[PBE] LuCo4B [P6/mmm]: a-axis length = 4.950 angstrom, c lattice constant = 6.810 angstrom [measured: a = 4.95 Å (CeCo4B type, 298 K)]
[PBE] Y₄Sb₂Te₃ [No. 215]: a-axis length = 7.177 angstrom, calculated density = 4.411 g/cc, mean distance to the closest neighbouring atom = 3.033 angstrom
[PET-OMAD-S (machine-learned potential)] tungsten vanadium silicide (WVSi₂) [No. 25]: bulk modulus B0 = 201 GPa
[RPBE] ordered Zr₀.₅Hf₀.₅Si [No. 47]: calculated electronic band gap = 0.00 eV
[PBE] AlGa3N4 [Pm-3m]: bulk modulus B0 = 220 GPa
[PBE] ordered In₀.₅Ga₀.₅N [No. 115], shear strain of +3.6% between the [110] and [001] directions: energy difference ΔE with respect to the unstrained lattice = 5.578 meV per atom, shearing stress (τ) = 3.565 GPa
[rVV10] ordered HfS₀.₅Se₁.₅ [No. 156], +2% biaxial strain in (0001), no Poisson relaxation (remark: doubtful: the result may owe much to the strain of another method's geometry): calculated Eg^dir = 1.298 eV [measured: unstrained HfS0.5Se1.5 (alloy, P-3m1): band gap 1.35 eV (300 K, optical absorption edge)]
[PBE] Bi2S3, sheet, +6% uniaxial strain along a shortest lattice vector: mean distance to the closest neighbouring atom = 2.781 angstrom, thickness d from the bottommost to the topmost atom = 6.477 angstrom, shortest Bi–neighbor distance in the first coordination shell = 2.726 angstrom, maximum distance from Bi to its first-shell neighbors = 3.037 angstrom, in-plane transverse strain = -1.635 %
[GFN1-xTB (tight binding)] NbMoSSe₃ [No. 156], under biaxial strain of -0.5% in the (0001) plane (remark: doubtful: it relaxed to a cell whose proportions differ from the given one's by over 8%): volume per atom = 18.1 A^3/atom
[PET-OMat-S (machine-learned potential)] ordered In₀.₅Al₀.₅N [No. 156], uniaxial strain ∥ [0001]: +1%: softest optical mode frequency at q = 0 (negative if unstable) = 146.7 cm^-1
[GLLB-SC] cubic potassium hexabromostannate(IV) [No. 225]: conduction-band effective mass = 0.38 m_0
[r2SCAN] W-Ta-Co compound WTaCo₆ [No. 187]: DOS near EF (about ±0.2 eV) = 0.394 states/eV per atom, spin polarization near the Fermi level = -36.50 %, maximum local spin moment = 0.762 Bohr magnetons